{"compound": "Mg5Al7O16", "space_group": "P2/m", "method": "r2SCAN", "calculated band gap [eV]": 0.00}
{"compound": "La2RhZn2", "space_group": "C2/m", "method": "r2SCAN", "calculated band gap [eV]": 0.00}
{"compound": "Pt2IrRh", "space_group": "R3m", "method": "r2SCAN", "calculated band gap [eV]": 0.00}
{"compound": "Zr2V2GeSi", "space_group": "P4mm", "method": "r2SCAN", "calculated band gap [eV]": 0.00}
{"compound": "PaHgCl4", "space_group": "Imma", "method": "HSE06", "calculated band gap [eV]": 2.23}
{"compound": "Zn3Fe3As4O16", "space_group": "P2_1/c", "method": "HSE06", "calculated band gap [eV]": 2.34}
{"compound": "Cu2VO3(AsO4)", "space_group": "Cm", "method": "r²SCAN+U", "calculated band gap [eV]": 2.16}
{"compound": "spinel MnFe2O4", "space_group": "Fd-3m", "method": "GW (G0W0 from r²SCAN)", "calculated band gap [eV]": 1.29, "measured": "MnFe2O4 (Fd-3m): optical gap 1.5 eV (nanostructure, 6 nm, diffuse reflectance)"}
{"compound": "GaC4N2H4I3", "space_group": "P-1", "method": "HSE06", "calculated band gap [eV]": 3.29}
{"compound": "Al2InCl8", "space_group": "C2/m", "method": "HSE06", "calculated band gap [eV]": 1.16}
{"compound": "3R-TaSe2", "method": "HSE06", "calculated band gap [eV]": 0.45, "measured": "band gap 0 eV (a metal, no gap)"}
{"compound": "GaCo2Y", "space_group": "Pmma", "method": "r2SCAN", "calculated band gap [eV]": 0.00}
{"compound": "Mo3Ti3Sb2", "space_group": "R32", "method": "r2SCAN", "calculated band gap [eV]": 0.00}
{"compound": "KNa2CeBr6", "space_group": "R3", "method": "r²SCAN+U", "calculated band gap [eV]": 2.15}
{"compound": "Ni6PtSb", "space_group": "Fm-3m", "method": "r2SCAN", "calculated band gap [eV]": 0.00}
{"compound": "LaCsTeS", "space_group": "R3m", "method": "HSE06", "calculated band gap [eV]": 2.27}